DFT-PBE run on Ca2AlTaO6 [P4/mmm, No. 123] finished: lowest optical phonon at the zone centre (negative if imaginary) = -72.71 cm⁻¹, mean electronic relative permittivity = 4.536, long-wavelength refractive index (mean over directions) = 2.130, birefringence (extraordinary less ordinary index) = -0.026
MACE-MPA-0 (machine-learned potential) run on Al5P3Sb2 [R3m, No. 160] finished: lowest optical phonon at the zone centre (negative if imaginary) = 46.35 cm⁻¹
PET-OMat-S+D3(BJ) (machine-learned potential) run on MgZnO2 [P4/mmm, No. 123], ε_biax = -3% in the (001) plane finished: lowest optical phonon at the zone centre (negative if imaginary) = 175.3 cm⁻¹
rev-vdW-DF2 run on Ge3Si [P-4m2, No. 115], +2% axial strain in the [001] direction finished: lowest optical phonon at the zone centre (negative if imaginary) = 83.58 cm⁻¹
DFT-PBEsol run on Ga8P3NAs4 [R3m] finished: lowest optical phonon at the zone centre (negative if imaginary) = 56.04 cm⁻¹
DFT-PBE run on CaF2-type CoSi2, ε_biax = -1.2% in the (001) plane finished: lowest optical phonon at the zone centre (negative if imaginary) = 313.7 cm⁻¹
PET-OMat-S (machine-learned potential) run on GeSiO4 [P2_1, No. 4], ε_biax = -1.5% in the (001) plane, all other strains zero finished: lowest optical phonon at the zone centre (negative if imaginary) = 77.34 cm⁻¹
DFT-PBEsol run on Ba2H3NO6 [P-62m, No. 189] finished: lowest optical phonon at the zone centre (negative if imaginary) = -47.36 cm⁻¹, mean electronic relative permittivity = 2.979, long-wavelength refractive index (mean over directions) = 1.726, birefringence (extraordinary less ordinary index) = -0.052 [experiment: size of the birefringence 0.08 (at 589.6 nm, retardation in a polarizing microscope)]